Simulation summary

formula  space group  system  method  remark  result  lab value
L10 AuCu  -  -0.8% uniaxial deformation along [001]  DFT-PBEsol  -  DOS near EF (about ±0.2 eV) 0.289 states/eV per atom  -
MgRhPdGa  F-43m, no. 216  -  optB88-vdW  -  DOS near EF (about ±0.2 eV) 0.466 states/eV per atom; average band velocity magnitude at EF 5.049 10⁵ m/s  -
Zr2AuZn  P4mm  -  DFT-HSE06  -  DOS near EF (about ±0.2 eV) 0.250 states/eV per atom; average band velocity magnitude at EF 6.538 10⁵ m/s  -
Ir2PdGa3  P4/mmm, no. 123  -  optB88-vdW  -  DOS near EF (about ±0.2 eV) 0.275 states/eV per atom  -
TaSnSSe3  P3m1, no. 156  [11-20], [1-100] shear strain component = +3%  r2SCAN+D3(BJ)  -  DOS near EF (about ±0.2 eV) 0.361 states/eV per atom; E(ε) − E(0) 3.309 meV atom⁻¹; shearing stress (τ) 1.496 GPa  -
ZnPtSn  F-43m, no. 216  fixed MgPtSn cell  DFT-r2SCAN  -  DOS near EF (about ±0.2 eV) 0.387 states/eV per atom; average band velocity magnitude at EF 10.83 10⁵ m/s; ħω_p (directional average) 7.655 eV; ρ0λ averaged over transport directions 9.370 10⁻¹⁶ Ω m²  -
PtAlSi  P4/nmm, no. 129  fixed PtGaSi cell  DFT-HSE06  -  DOS near EF (about ±0.2 eV) 0.268 states/eV per atom  -
CaZnSi  I41md, no. 109  -  r2SCAN+D3(BJ)-ATM+SOC  -  DOS near EF (about ±0.2 eV) 0.389 states/eV per atom  -
TiRh2  Cmmm, no. 65  +1% (001) biaxial strain, out-of-plane dimension fixed  BLYP  -  DOS near EF (about ±0.2 eV) 0.768 states/eV per atom; E(ε) − E(0) 3.820 meV atom⁻¹; direction-averaged in-plane stress σip (positive for tension) 3.839 GPa  -
TaVGa  Imma, no. 74  -0.5% (100) biaxial strain  HSE12s  -  DOS near EF (about ±0.2 eV) 0.505 states/eV per atom; E(ε) − E(0) 0.935 meV atom⁻¹; direction-averaged in-plane stress σip (positive for tension) -2.036 GPa  -
CsCl-type PdIn  -  +1.6% uniaxial deformation along [110]  DFT-r2SCAN  -  DOS near EF (about ±0.2 eV) 0.312 states/eV per atom; average band velocity magnitude at EF 11.12 10⁵ m/s; E(ε) − E(0) 1.006 meV atom⁻¹; longitudinal stress in uniaxial tension (+) or compression (−) 1.643 GPa  -
HfNi2Si2  I4/mmm  at 20 GPa  DFT-HSE06  -  DOS near EF (about ±0.2 eV) 0.331 states/eV per atom  -
Ni6SiAs  P4/mmm  on the lattice of Ni6SiSb  r2SCAN+rVV10  doubtful: the average over energy may be far from the value at the Fermi level itself, and can even change the other way  DOS near EF (about ±0.2 eV) 0.667 states/eV per atom  -
Nb5Ni  P4/mmm, no. 123  -  HSEsol  -  DOS near EF (about ±0.2 eV) 0.855 states/eV per atom; Hill shear modulus 24.92 GPa; polycrystalline Young's modulus (Hill) 71.73 GPa; second-order elastic constant C11 256.2 GPa; second-order elastic constant C12 187.2 GPa; second-order elastic constant C13 151.3 GPa  -
RhPt2Sn  P4/mmm, no. 123  -  WC  -  DOS near EF (about ±0.2 eV) 0.639 states/eV per atom; average band velocity magnitude at EF 3.005 10⁵ m/s  -
CoMo3  Immm, no. 71  +1% strain along the [001] axis, no transverse cell relaxation  DFT-r2SCAN  -  DOS near EF (about ±0.2 eV) 0.742 states/eV per atom; average band velocity magnitude at EF 4.559 10⁵ m/s; spin polarization near EF 6.33 %; highest spin magnetic moment among all atomic sites 1.877 μ_B  -
Mg2Sc2Pt4B  I4/mmm  -  DFT-HSE06  -  DOS near EF (about ±0.2 eV) 0.337 states/eV per atom  -
Zn3SnS2Se2  Cmmm  -  DFT-r2SCAN  -  DOS near EF (about ±0.2 eV) 0.149 states/eV per atom  -
GaAlNAs  P-4m2, no. 115  fixed GaAlNP cell  optB88-vdW  -  DOS near EF (about ±0.2 eV) 0.122 states/eV per atom  -
TaW2Nb  F-43m, no. 216  -  LAK  -  DOS near EF (about ±0.2 eV) 0.768 states/eV per atom  -
In3Sc2Os  P4/mmm, no. 123  -  DFT-r2SCAN  -  DOS near EF (about ±0.2 eV) 0.470 states/eV per atom  -
TiMoNbIr  F-43m, no. 216  fixed TiTaNbIr cell  r2SCAN+SOC  -  DOS near EF (about ±0.2 eV) 0.554 states/eV per atom; average band velocity magnitude at EF 2.547 10⁵ m/s  -
aluminium  -  -  WC  -  DOS near EF (about ±0.2 eV) 0.380 states/eV per atom; average band velocity magnitude at EF 14.89 10⁵ m/s; ħω_p (directional average) 12.41 eV; ρ0λ averaged over transport directions 5.045 10⁻¹⁶ Ω m²  plasma energy 15 eV, product of resistivity and mean free path 7.6 10⁻¹⁶ Ω m² (single crystal, by Fuchs' model, residual resistivity against thickness)
Y2PtCu  Fm-3m, no. 225  fixed Y2PtAg cell  DFT (LDA)  -  DOS near EF (about ±0.2 eV) 0.650 states/eV per atom; average band velocity magnitude at EF 5.300 10⁵ m/s  -
Sc2Ru4ZnGa  P4/mmm  -  MS0  -  DOS near EF (about ±0.2 eV) 1.061 states/eV per atom  -
W2Mo4RuAg  Pmmm  -  DFT-HSE06  -  DOS near EF (about ±0.2 eV) 0.781 states/eV per atom  -
RuGe2  Pnnm, no. 58  fixed PtGe2 cell  WC  -  DOS near EF (about ±0.2 eV) 0.159 states/eV per atom  -
Ge2Sn  I41/amd, no. 141  -  DFT-r2SCAN  -  DOS near EF (about ±0.2 eV) 0.044 states/eV per atom  -
Ti3Sn  Cmcm, no. 63  -  HSE03  -  DOS near EF (about ±0.2 eV) 0.716 states/eV per atom  -
Zn2GaAl  C2/m  at 4 GPa  DFT-r2SCAN  -  DOS near EF (about ±0.2 eV) 0.277 states/eV per atom; average band velocity magnitude at EF 14.42 10⁵ m/s  -
AuCu2Sn  Amm2  -  DFT-r2SCAN  -  DOS near EF (about ±0.2 eV) 0.247 states/eV per atom  -
BaAg4La  F-43m  -  DFT-PBEsol  -  DOS near EF (about ±0.2 eV) 0.938 states/eV per atom; Hill shear modulus 11.80 GPa; polycrystalline Young's modulus (Hill) 33.25 GPa; second-order elastic constant C11 81.20 GPa; second-order elastic constant C12 50.58 GPa; second-order elastic constant C44 9.91 GPa  -